Computed values

SevenNet-l3i5 (machine-learned potential) run on NbTaCSi [#160] finished: lowest optical phonon frequency at Γ (imaginary shown as negative) = 138.9 cm⁻¹
MACE-MPA-0 (machine-learned potential) run on VTa2C3 [#164] finished: lowest optical phonon frequency at Γ (imaginary shown as negative) = 95.67 cm⁻¹
r2SCAN meta-GGA run on ThCN [#12], under biaxial strain of +1% in the (100) plane finished: lowest optical phonon frequency at Γ (imaginary shown as negative) = 93.22 cm⁻¹, mean electronic dielectric constant ε_∞ = 6.538, mean long-wavelength refractive index = 2.557
MACE-MPA-0 (machine-learned potential) run on HgMnSeTe [#156] finished: lowest optical phonon frequency at Γ (imaginary shown as negative) = 34.18 cm⁻¹
PET-MAD-S 1.6+D3(BJ) (machine-learned potential) run on rhombohedral aluminum carbide [#166], +4.5% (0001) biaxial strain, out-of-plane dimension fixed finished: lowest optical phonon frequency at Γ (imaginary shown as negative) = 174.5 cm⁻¹
DFT (PBEsol) run on Ag2GaAlS4 [#82], under biaxial strain of +2.4% in the (001) plane finished: lowest optical phonon frequency at Γ (imaginary shown as negative) = 34.69 cm⁻¹
PET-MAD-S 1.6 (machine-learned potential) run on Pb2Hg4S3Te3 [#156] finished: lowest optical phonon frequency at Γ (imaginary shown as negative) = -31.99 cm⁻¹
PET-OMAD-S (machine-learned potential) run on Au3La [P4/mmm] finished: lowest optical phonon frequency at Γ (imaginary shown as negative) = -37.32 cm⁻¹
PET-MAD-S 1.6 (machine-learned potential) run on ordered Si0.5Ge0.25Sn0.25 [#115], under biaxial strain of +2% in the (001) plane finished: lowest optical phonon frequency at Γ (imaginary shown as negative) = 90.75 cm⁻¹
GFN1-xTB (tight binding) run on SbGa5As6 [#157] finished: lowest optical phonon frequency at Γ (imaginary shown as negative) = 45.25 cm⁻¹
DFT (PBE) run on Ca3AsSb [#25], under biaxial strain of -1% in the (001) plane finished: lowest optical phonon frequency at Γ (imaginary shown as negative) = 67.17 cm⁻¹
vdW-DF2 run on NaCl-type lanthanum antimonide, +2% (001) biaxial strain, out-of-plane dimension fixed finished: lowest optical phonon frequency at Γ (imaginary shown as negative) = 92.37 cm⁻¹
PBE+D3(BJ) run on tetradymite-type Sb2SeTe2, +0.75% shear deformation between [11-20] and [0001] finished: lowest optical phonon frequency at Γ (imaginary shown as negative) = 48.65 cm⁻¹
DFT (PBEsol) run on Pb2SnTiO6 [#99] finished: lowest optical phonon frequency at Γ (imaginary shown as negative) = -90.67 cm⁻¹, mean electronic dielectric constant ε_∞ = 6.766, mean long-wavelength refractive index = 2.601, birefringence (n_e − n_o) = -0.073
SevenNet-0 (machine-learned potential) run on NaAg4As2 [#166] finished: lowest optical phonon frequency at Γ (imaginary shown as negative) = 43.15 cm⁻¹
PET-OMAD-S (machine-learned potential) run on rock-salt titanium nitride, +0.5% strain applied along the [110] axis finished: lowest optical phonon frequency at Γ (imaginary shown as negative) = 530.3 cm⁻¹
DFT (PBE) run on w-boron nitride finished: lowest optical phonon frequency at Γ (imaginary shown as negative) = 474.3 cm⁻¹, mean electronic dielectric constant ε_∞ = 4.555, mean long-wavelength refractive index = 2.134, birefringence (n_e − n_o) = 0.037 [lab value: BN (hexagonal layered (hBN), P63/mmc): size of the birefringence 0.9 (single crystal, at 250 nm, optically negative, imaging spectroscopic ellipsometry); BN (phase not stated): refractive index 2.1 (long-wavelength electronic limit); BN (zincblende, F-43m): electronic permittivity 4.46 (300 K)]
PET-OMAD-S (machine-learned potential) run on ScAgSTe [#25] finished: lowest optical phonon frequency at Γ (imaginary shown as negative) = 66.54 cm⁻¹
non-SCC DFTB (tight binding) run on low quartz (silica) finished: lowest optical phonon frequency at Γ (imaginary shown as negative) = 110.6 cm⁻¹
PBE+D3(BJ) run on InAlAsSb [#25] finished: lowest optical phonon frequency at Γ (imaginary shown as negative) = 53.11 cm⁻¹
DFT (PBEsol) run on alpha-tungsten carbide finished: lowest optical phonon frequency at Γ (imaginary shown as negative) = 589.4 cm⁻¹
PET-OMat-S (machine-learned potential) run on Ga5ScN6 [#8] finished: lowest optical phonon frequency at Γ (imaginary shown as negative) = 129.3 cm⁻¹
DFT (PBEsol) run on α-titanium [#194], +2.4% (0001) biaxial strain, out-of-plane dimension fixed finished: lowest optical phonon frequency at Γ (imaginary shown as negative) = 133.2 cm⁻¹
AM05 run on wurtzite InN [P63mc] finished: lowest optical phonon frequency at Γ (imaginary shown as negative) = 84.77 cm⁻¹